* IrPd2 in I4/mmm, at 12 GPa: mTASK mean density of states in a window of roughly ±0.2 eV centred on E$_{F}$ 1.536 states/eV per atom, ⟨v$_{F}$⟩ 3.686 10⁵ m/s
* NiSeO in No. 198: SCAN mean density of states in a window of roughly ±0.4 eV centred on E$_{F}$ 0.642 states/eV per atom
* Sr$_{7}$In$_{3}$O$_{2}$ (strontium indium oxide) in No. 65, +2% uniaxial strain along [100]: r²SCAN longest center-to-vertex distance in the In coordination polyhedron 3.771 Å, mean transverse normal strain -0.541 %
* C4H4As8 in P21/c, at 12 GPa: HSE (remark: doubtful: the k-points may have missed a band edge, or a crossing of bands) computed smallest direct gap 0.278 eV
* Nb-W-Co-Ni compound Nb$_{2}$WCo$_{4}$Ni in No. 47: PET-OMat-S (machine-learned potential) G$_{VRH}$ 89.81 GPa, isotropic Young's modulus in the Voigt–Reuss–Hill (VRH) scheme 236.6 GPa, VRH Poisson's ratio 0.317, polycrystalline longitudinal sound velocity 5.617 km s⁻¹, polycrystalline shear wave velocity 2.908 km s⁻¹, Debye characteristic temperature from elastic data 412.4 K
* LuScH2Br4 in P-6: SevenNet-l3i5+D3(BJ) (machine-learned potential) volume per atom 19.8 Å³/atom
* CaAu2Sn7 in I4/mmm, +0.75% uniaxial strain along [001]: HSE volume per atom 26.3 Å³/atom
* Zn$_{4}$SbP$_{3}$Cl$_{4}$ in No. 8: r2SCAN+D3(BJ) orientationally averaged effective hole mass (harmonic average) 0.436 m₀
* Sb$_{3}$Se$_{4}$ in No. 166, -3.6% uniaxial strain along [11-20]: MN12-SX computed band gap E$_{g}$ 0.00 eV
* La$_{2}$Pd$_{4}$Sn$_{3}$Si (lanthanum palladium tin silicide) in No. 115: MS-PBEl formation energy -0.88 eV/atom
* Ti-Ni-Zn-Al compound Ti$_{2}$Ni$_{4}$ZnAl in No. 164, -2.4% uniaxial strain along [1-100]: r²SCAN cell length a 3.928 Å, c 7.598 Å, D$_{calc}$ 6.809 g/cm3, mean nearest-neighbour distance 2.410 Å, smallest first-neighbour distance of zinc 2.364 Å, longest center-to-vertex distance in the Zn coordination polyhedron 2.394 Å
* Sc-Fe-Co compound Sc$_{2}$FeCo$_{3}$ in No. 166, +1.6% biaxial strain in the (0001) plane, other dimensions held: TASK magnetic moment 0.85 Bohr magnetons per atom
* Ta$_{2}$Nb$_{4}$As$_{3}$Bi$_{3}$ in No. 8, +3% biaxial strain in the (100) plane: SOGGA computed band gap E$_{g}$ 0.00 eV
* LaOs$_{2}$Cd$_{2}$C (lanthanum osmium cadmium carbide) in No. 123: r2SCAN+SOC volume per atom 18.0 Å³/atom
* indium metal (In) in No. 139: GGA-PBEsol volume per atom 25.2 Å³/atom; vs experiment: volume 26.14 Å³/atom (diffraction)
* HgTe in P6422: GGA-PBEsol mean density of states in a window of roughly ±0.2 eV centred on E$_{F}$ 0.046 states/eV per atom